First-principles data

formula & space group & case & functional & remark & calculated energy band gap [eV] & experimental value \\
\hline
AuCu3-type YIn3 & Pm-3m & (111) surface, 7.9 Å film & DFT-PBE & - & 0.0 & bulk YIn3 (L1_2, Pm-3m): band gap 0 eV (a metal, no gap) \\
orthorhombic GeSe & - & two-dimensional crystal, 1-layer-thick film & HSE06@PBE & - & 1.5 & GeSe (Pnma): band gap 1.26 eV (nanostructure, 4 layers, diffuse reflectance) \\
spodumene (LiAlSi₂O₆) & - & - & revPBE & - & 5.7 & - \\
O3-type NaCrS₂(11-20) surface & - & film thickness 7.1 Å & DFT-r2SCAN & - & 0.6 & - \\
ordered AlP₀.₅As₀.₅(11-20) surface & R3m, rhombohedral & film thickness 13.8 Å & DFT-HSE06 & - & 1.6 & - \\
Mo2S3Se & Cm & sheet, 1 layer & SCAN & - & 1.8 & Mo2S3Se (alloy, P63/mmc): optical gap 1.79 eV (1 layer, photoluminescence) \\
TiTaGe₂Si₂(100) surface & C2, monoclinic & film thickness 8.5 Å & rev-vdW-DF2 & - & 0.0 & - \\
Li₂ZrMoO₆ & R3, rhombohedral & - & GW (G0W0@PBE) & - & 4.1 & - \\
ε-In₂S₃(10-11) surface & - & film thickness 8.2 Å & HSE06@PBE & - & 2.2 & bulk In2S3 (beta, tetragonal, I41/amd): band gap 2.0 eV (single crystal, optical absorption) \\
delafossite LaCuO₂ & - & - & LAK & - & 2.9 & - \\
Ba₂Si & Fm-3m, cubic & - & DFT-PBE & doubtful: the gap is so narrow that the bands may be crossed or inverted & 0.1 & - \\
AlInGa4As6 & Cm & (010) surface, 18.2 Å film & HSE06@PBE & - & 1.4 & - \\
Au2In3Sn & R-3m & - & vdW-DF-C09 & - & 0.0 & - \\
low cristobalite (SiO₂) & - & - & DFT-r2SCAN & - & 6.1 & SiO2 (amorphous, fused silica): band gap 9.0 eV (298 K) \\
ordered Mg₀.₂Cd₀.₂Zn₀.₆Se(11-20) surface & R3m, rhombohedral & film thickness 8.2 Å & DFT-HSE06 & - & 3.0 & - \\
Cd2V2O7 & C2/m & (110) surface, 11.1 Å film & DFT-r2SCAN & - & 3.1 & - \\
TaW & - & thin (100)-oriented layer, ≈11 Å thick, Ta → Mo substitution at the outermost Ta sites & DFT-r2SCAN & - & 0.0 & - \\
SnPb₂S₃(010) surface & Immm, orthorhombic & film thickness 8.8 Å & DFT-r2SCAN & - & 0.8 & - \\
ScAsSe₂Te & R3m, rhombohedral & two-dimensional crystal, 2 ML & optB88-vdW & - & 0.0 & - \\
monoclinic ZrO₂(010) surface & P2₁/c, monoclinic & film thickness 10.4 Å & HSE06@PBE & - & 3.5 & bulk ZrO2 (P21/c): band gap 5.5 eV \\
monoclinic GeAs & - & - & HSE06@PBE & - & 0.8 & band gap 0.8 eV (monoclinic layered, single crystal, 77 K, scanning tunnelling spectroscopy) \\
Na₂Au₃(100) surface & Immm, orthorhombic & film thickness 4.8 Å & DFT-PBE & - & 0.0 & - \\
In₃AlGa₂N₆ & Cm, monoclinic & - & DFT (LDA) & - & 0.6 & - \\
4H-SnS₂ & - & - & HSE06@PBE & - & 1.9 & band gap 2.22 eV (4-layer polytype, optical absorption) \\
CaCdPb & P-62m, hexagonal & - & DFT-PBEsol & - & 0.0 & - \\
ordered Hf₀.₇₅Zr₀.₂₅S₁.₂₅Se₀.₇₅ & Pm, monoclinic & two-dimensional crystal, 2 ML & PBE+D3(BJ) & - & 0.6 & - \\
ordered AlSe₀.₅S₀.₅ & R3m, rhombohedral & two-dimensional crystal, 2 ML & PBE0@PBE & - & 3.1 & - \\
phenacite-type Ge₃N₄(0001) surface & - & film thickness 7.7 Å & HSE06@PBE & - & 2.0 & - \\
HfCl₄ & P2/c, monoclinic & - & PBE0@PBE & - & 6.2 & - \\
MnCoF₄ & Cmmm, orthorhombic & - & r2SCANh & not the ground state & 3.4 & - \\
wurtzite AlN & P6₃mc, hexagonal & - & PBE0@PBE & - & 6.0 & band gap 6.2 eV (adamantine, 300 K) \\
HgGeSe2 & Pmn21 & - & DFT-HSE06 & doubtful: the k-points may have missed a band edge, or a crossing of bands & 1.0 & - \\